Computed values

formula & symmetry & system & functional & cell volume per atom [Å^3/atom] & experiment \\
\hline
ZrPtS$_4$ & P2/m & -0.8% isotropic strain within the (100) plane & PBE+D3(BJ) & 19.5 & - \\
Mg2ScPO2 & I4/mmm & at 4 GPa & PET-OMAD-S (machine-learned potential) & 13.0 & - \\
wurtzite GaN & P63mc & - & MS2 & 11.8 & volume 11.52 Å³/atom (diffraction) \\
Ta$_5$NbC$_3$ & Cm & -1% isotropic strain within the (100) plane & DFT-r2SCAN & 13.7 & - \\
24R-SiC & - & - & PET-OMat-S (machine-learned potential) & 10.5 & volume 10.37 Å³/atom (24-layer polytype, diffraction) \\
ZnSb2TiS6 & R3 & - & DFT-PBE & 22.3 & - \\
LiYSe$_2$ & R$\bar{3}$m & - & DFT-PBEsol & 22.2 & - \\
alpha-MnTe & P6$_3$/mmc & ISPIN = 1 & DFT-PBEsol & 17.0 & MnTe (P63/mmc): volume 25.08 Å³/atom (diffraction) \\